calcite-type GaBO3 [R-3c]
functional: DFT-PBE
lattice parameter a: 4.632 angstrom
lattice parameter c: 14.43 angstrom
theoretical density: 4.775 g/cm^3
mean nearest-neighbor separation: 1.514 angstrom
experimental value: a = 4.566, c = 14.176 Å (single crystal, 100 K, single-crystal X-ray diffraction)

Ga2AlP3 [I-4m2], +1% biaxial strain in the (110) plane
functional: DFT-PBEsol
lattice parameter a: 3.856 angstrom
lattice parameter c: 16.49 angstrom
theoretical density: 3.514 g/cm^3
mean nearest-neighbor separation: 2.366 angstrom
shortest P–X distance (X in the first shell): 2.364 angstrom
longest P bond length in the first coordination shell: 2.371 angstrom

Cu₂InAlO₄ [Imm2, orthorhombic]
functional: DFT-PBEsol
lattice parameter a: 3.057 angstrom
lattice constant b: 22.75 angstrom
lattice parameter c: 5.418 angstrom
theoretical density: 5.867 g/cm^3
mean nearest-neighbor separation: 1.884 angstrom
shortest In–X distance (X in the first shell): 2.141 angstrom

Cd₃S₂Se [Cm, monoclinic], biaxial ε∥ = -1.5%, (100) plane
functional: DFT-PBEsol
lattice parameter a: 15.69 angstrom
lattice constant b: 4.126 angstrom
lattice parameter c: 9.809 angstrom
theoretical density: 5.193 g/cm^3
mean nearest-neighbor separation: 2.534 angstrom
shortest Cd–X distance (X in the first shell): 2.513 angstrom

antifluorite K2O [Fm-3m], -1.6% uniaxial strain along [111]
functional: DFT-PBEsol
lattice parameter a: 6.339 angstrom
theoretical density: 2.457 g/cm^3
mean nearest-neighbor separation: 2.710 angstrom
shortest O–X distance (X in the first shell): 2.710 angstrom
longest O bond length in the first coordination shell: 2.756 angstrom
average transverse strain: 0.598 %
experimental value: unstrained K2O (cF12, Fm-3m): a = 6.45 Å; unstrained K2O (cubic, Fm-3m): density 2.32 g/cm³ (293 K, listed as specific gravity)

zinc-blende SiGe, under an applied pressure of 4 GPa
functional: DFT (LDA)
lattice parameter a: 5.415 angstrom
theoretical density: 4.213 g/cm^3
mean nearest-neighbor separation: 2.345 angstrom
shortest interatomic distance involving Si: 2.345 angstrom

BaSrBi [I4/mmm, tetragonal], biaxial ε∥ = +2%, (001) plane
functional: DFT-PBEsol
lattice parameter a: 5.167 angstrom
lattice parameter c: 18.37 angstrom
theoretical density: 5.877 g/cm^3
mean nearest-neighbor separation: 3.427 angstrom
shortest Bi–X distance (X in the first shell): 3.329 angstrom
longest Bi bond length in the first coordination shell: 3.735 angstrom

GaAlN₂ [Cm, monoclinic]
functional: DFT-PBEsol
lattice parameter a: 16.34 angstrom
lattice constant b: 3.147 angstrom
lattice parameter c: 5.093 angstrom
theoretical density: 4.745 g/cm^3
mean nearest-neighbor separation: 1.907 angstrom
lattice angle β of the conventional cell: 90.00 deg

W₂Mo₂Te₅SSe₂ [Cm, monoclinic], biaxial ε∥ = +1.2%, (100) plane
functional: r2SCAN+rVV10
lattice parameter a: 28.12 angstrom
lattice constant b: 3.473 angstrom
lattice parameter c: 6.007 angstrom
theoretical density: 8.039 g/cm^3
mean nearest-neighbor separation: 2.589 angstrom
shortest Te–X distance (X in the first shell): 2.714 angstrom

In₄AlGaSe₃S₃ [Cm, monoclinic], biaxial ε∥ = -1%, (001) plane
functional: PBE+D3(BJ)
lattice parameter a: 11.17 angstrom
lattice constant b: 3.864 angstrom
lattice parameter c: 14.07 angstrom
theoretical density: 5.194 g/cm^3
mean nearest-neighbor separation: 2.536 angstrom
shortest Se–X distance (X in the first shell): 2.646 angstrom

Fe7Ni [P-6m2]
functional: DFT-PBEsol
lattice parameter a: 2.432 angstrom
lattice parameter c: 15.53 angstrom
theoretical density: 9.386 g/cm^3
mean nearest-neighbor separation: 2.380 angstrom
shortest Fe–X distance (X in the first shell): 2.368 angstrom
longest Fe bond length in the first coordination shell: 2.457 angstrom

ScInN₂ [R3̄m, rhombohedral]
functional: DFT-r2SCAN
lattice parameter a: 3.253 angstrom
lattice parameter c: 31.61 angstrom
theoretical density: 6.460 g/cm^3
mean nearest-neighbor separation: 2.282 angstrom